Y2InSbO7 (No. 74) / r²SCAN / mean atomic volume: 12.9 Å³ per atom
CsCaSb (P4/nmm) / r²SCAN+rVV10 / mean atomic volume: 42.6 Å³ per atom
HgGe4Br8 (No. 12) / r²SCAN+rVV10 / mean atomic volume: 31.1 Å³ per atom
LaAcCuO4 (No. 107) / r²SCAN / mean atomic volume: 14.0 Å³ per atom
PdIn2 (No. 140) / r²SCAN / mean atomic volume: 20.5 Å³ per atom
Mg5CuAg4 (No. 123) / r²SCAN / mean atomic volume: 17.4 Å³ per atom
HfAuZn2 (No. 63) / r²SCAN / mean atomic volume: 16.8 Å³ per atom
C12H7CuF5N (No. 2) / r²SCAN+rVV10 / mean atomic volume: 10.4 Å³ per atom
B2 TiCu (No. 221) / r²SCAN / mean atomic volume: 14.4 Å³ per atom; vs experiment: TiCu (P4/mmm): volume 14.08 Å³/atom (diffraction)
ScZr2Pt9 (No. 123) / r²SCAN / mean atomic volume: 16.1 Å³ per atom
CaMg5Ni2 (Immm) / r²SCAN / mean atomic volume: 20.7 Å³ per atom
LaNiPdP2 (P4/nmm) / r²SCAN / mean atomic volume: 16.6 Å³ per atom
PaFe4P12 (No. 204) / r²SCAN / mean atomic volume: 13.7 Å³ per atom
KU2(PO4)3 (R-3c) / r²SCAN+U / mean atomic volume: 16.9 Å³ per atom
Ti5Si2P (I4/mcm) / r²SCAN / mean atomic volume: 14.9 Å³ per atom
Nb2Fe3Ge (P63/mmc) / r²SCAN / mean atomic volume: 13.9 Å³ per atom
K6O(PO4)Cl (F-43m) / r²SCAN / mean atomic volume: 22.2 Å³ per atom
LiNiSi4O10 (No. 13) / r²SCAN+U / mean atomic volume: 13.7 Å³ per atom
C16H16BrF3O2 (P21) / r²SCAN+rVV10 / mean atomic volume: 9.4 Å³ per atom
Sr3RhSb2 (Pnma) / r²SCAN+rVV10 / mean atomic volume: 31.2 Å³ per atom
Fe3Pt12Al (P4/mmm) / r²SCAN / mean atomic volume: 14.7 Å³ per atom
Y2MnPdC (No. 123) / r²SCAN / mean atomic volume: 18.7 Å³ per atom
Ho(C2O4)F·4H2O (No. 15) / r²SCAN+rVV10 / mean atomic volume: 10.4 Å³ per atom
AlP3N3HBr4Cl6 (P-1) / r²SCAN+rVV10 / mean atomic volume: 24.4 Å³ per atom
Pd12Pt3Al (No. 123) / r²SCAN / mean atomic volume: 14.9 Å³ per atom
Sr3La2UAs6 (No. 12) / r²SCAN+rVV10 / mean atomic volume: 29.0 Å³ per atom
LaMgIn2 (No. 225) / r²SCAN / mean atomic volume: 26.8 Å³ per atom
LiBaAgGeS4 (I-4) / r²SCAN / mean atomic volume: 23.1 Å³ per atom
Ti8Ta2Rh (No. 12) / r²SCAN / mean atomic volume: 16.9 Å³ per atom
Fe2SnCl6 (No. 12) / r²SCAN+U / mean atomic volume: 24.4 Å³ per atom
ErNiSi2 (No. 63) / r²SCAN / mean atomic volume: 15.8 Å³ per atom; vs experiment: volume 15.99 Å³/atom (295 K, diffraction)
tetragonal RbH2PO4 / r²SCAN / mean atomic volume: 13.0 Å³ per atom; vs experiment: RbH2PO4 (Fdd2): volume 13.04 Å³/atom (diffraction)